Calculations on As2S3 (P21) with HSE06 hybrid DFT yield a calculated least direct gap of 2.56 eV. In experiments on As2S3 (phase not stated), the smallest direct gap is 2.9 eV (single crystal, 10 K, strong direct-transition edge, optical absorption).
Calculations on NaTa(BO3)2 (R-3) with HSE06 hybrid DFT yield a calculated least direct gap of 6.03 eV and a calculated band gap with spin-orbit coupling of 5.65 eV.
With HSE06+D3, we obtain for WO2I2 (Imm2) a calculated least direct gap of 0.87 eV and a density of 6.43 g/cm³. Experiment gives WO2I2 (monoclinic) a density of 6.39 g/cm³ (298 K).
Calculations on CaSiN2 (I-42d) with HSE06 hybrid DFT yield a calculated least direct gap of 5.64 eV. When CaSiN2 (orthorhombic, Pbca) is measured, the optical gap is 4.16 eV (powder, diffuse reflection spectrum).
With HSE06+D3, we obtain for BaSi4H2 (P-3m1) a calculated least direct gap of 0.77 eV and a density of 3.16 g/cm³.
With HSE06 hybrid DFT, we obtain for ordered GaSe0.5S0.5 (P63mc) a calculated least direct gap of 2.05 eV.
With HSE06 hybrid DFT, we obtain for SrBi2Sb2O9 (I4/mmm) a calculated least direct gap of 3.05 eV.
With HSE06 hybrid DFT, we obtain for CuScO2 (R-3m) a calculated least direct gap of 3.62 eV, a density of 5.32 g/cm³ and an energy above competing phases of 264 meV/atom. Measurements on CuScO2 (R-3m) find an optical gap of 3.88 eV (3-layer polytype, powder, UV-vis absorption spectra).
With r²SCAN+rVV10, we obtain for Tl2MgSi3Se8 (C2/c) a calculated least direct gap of 2.35 eV.
Calculations on CsCdSb (P213) with HSE06 hybrid DFT yield a calculated least direct gap of 1.34 eV.
With r²SCAN+rVV10, we obtain for Cs2SnP2 (Ibam) a calculated least direct gap of 1.94 eV.
Calculations on Hf2Au2GaAl (P-4m2) with HSE06 hybrid DFT yield a calculated least direct gap of 0.91 eV, a density of 11.56 g/cm³ and an energy above competing phases of 36 meV/atom.